Simulation summary

We ran DFT (PBEsol) on Cr₅CuSe₈ (#216) (-2.4% biaxial strain in the (001) plane) and found that its volume is 19.3 Å³/atom.
When beta-BMn (spins up-up-down-down) is calculated with DFT (PBEsol), the volume is 8.0 Å³/atom. Experiment gives BMn (Pnma) a volume of 8.58 Å³/atom (diffraction).
We ran PET-OMAD-S+D3(BJ) (machine-learned potential) on BrC₇F₄N (#33) (at 3 GPa) and found that its volume is 11.8 Å³/atom. As measured, BrC7F4N (Pna21) at ambient pressure has a volume of 14.34 Å³/atom (180 K, diffraction).
When Fe₆PdPt (#225) is calculated with MS2, the volume is 12.8 Å³/atom.
When O₂PbS₂SrZn₂ (#156) (-2.4% uniaxial strain along [11-20]) is calculated with rev-vdW-DF2, the volume is 19.2 Å³/atom.
When half-Heusler GeNiTi (+0.8% uniaxial strain along [111]) is calculated with DFT (PBEsol), the volume is 14.6 Å³/atom.
We ran DFT (PBEsol) on CaHg₄O₈Sr₃ (#6) and found that its volume is 15.2 Å³/atom.
When AlIn₆Sb₇ (#160) (+1.5% uniaxial strain along [1-100]) is calculated with r2SCAN meta-GGA, the volume is 34.6 Å³/atom.
We ran PET-OMAD-S (machine-learned potential) on As₃LiZn₄ (#166) and found that its volume is 18.5 Å³/atom.
When AlAu₄Ga₃Zr₄ (#215) (+3% uniaxial strain along [001]) is calculated with LDA+SOC, the volume is 19.8 Å³/atom.
We ran PET-OMat-S (machine-learned potential) on CoMn₂Pb₃ (#65) and found that its volume is 20.5 Å³/atom.
We ran r2SCAN meta-GGA on AgHfZr₂ (#123) (+1% biaxial strain in the (110) plane) and found that its volume is 21.5 Å³/atom.
When Xe (#229) (at 2 GPa) is calculated with HSE06+D3, the volume is 49.6 Å³/atom.
When Co₄Ir₃Rh (#99) (at 3 GPa) is calculated with r2SCAN meta-GGA, the volume is 12.5 Å³/atom.
When GaInSe₂ (#123) is calculated with DFT (PBEsol), the volume is 22.5 Å³/atom.
We ran OFR2 on B2 CoGa (-1.5% biaxial strain in the (111) plane) and found that its volume is 11.1 Å³/atom. Measurements on unstrained CoGa (Pm-3m) find a volume of 11.92 Å³/atom (diffraction).
We ran DFT (PBEsol) on Zr2Si (I4/mcm) (+1.2% uniaxial strain along [110]) and found that its volume is 18.9 Å³/atom. When unstrained Zr2Si (I4/mcm) is measured, the volume is 19.29 Å³/atom (diffraction).
We ran r2SCAN meta-GGA on H₂SSr₂ (#164) and found that its volume is 21.2 Å³/atom.
We ran rev-vdW-DF2 on Pb2SnI6 (R-3m) and found that its volume is 41.9 Å³/atom.
We ran MACE-MPA-0 (machine-learned potential) on MoO₈RuW (#8) (-1.5% biaxial strain in the (100) plane) and found that its volume is 13.7 Å³/atom.
When Ca₂InLaSi (#107) is calculated with rVV10, the volume is 29.6 Å³/atom.
When Ta3Cu5 (P4/mmm) (+1.6% biaxial strain in the (001) plane) is calculated with r2SCAN meta-GGA, the volume is 14.1 Å³/atom.
When AgAl₃NiPtZr₃ (#174) is calculated with r2SCAN meta-GGA, the volume is 17.4 Å³/atom.
When Al₃Ru₂ (#139) (at 2.5 GPa) is calculated with DFT (PBEsol), the volume is 13.3 Å³/atom.
We ran r2SCAN meta-GGA on Rb2PbF2I4 (I4/mmm) and found that its volume is 37.9 Å³/atom.
We ran r2SCAN meta-GGA on cubic LaNiO₃ and found that its volume is 11.0 Å³/atom. When LaNiO3 (R-3c) is measured, the volume is 11.25 Å³/atom (diffraction).
We ran rev-vdW-DF2 on GeI3 (R-3) and found that its volume is 41.8 Å³/atom.
When Pt₈Zr (#139) is calculated with EAM (force field), the volume is 16.0 Å³/atom.
When La5CoSn (P4/mmm) (-1.2% biaxial strain in the (001) plane) is calculated with revTPSS, the volume is 28.2 Å³/atom.
We ran HSE06 hybrid DFT on NaNbO₃ (#99) and found that its volume is 12.3 Å³/atom. In the lab, NaNbO3 (Pbcm) shows a volume of 11.88 Å³/atom (diffraction).
We ran r2SCAN meta-GGA on BeSe₂ (#12) (at 2 GPa) (remark: doubtful) and found that its volume is 18.5 Å³/atom.
We ran DFT (PBEsol) on As₂MnMo (#31) (spins parallel) and found that its volume is 15.2 Å³/atom.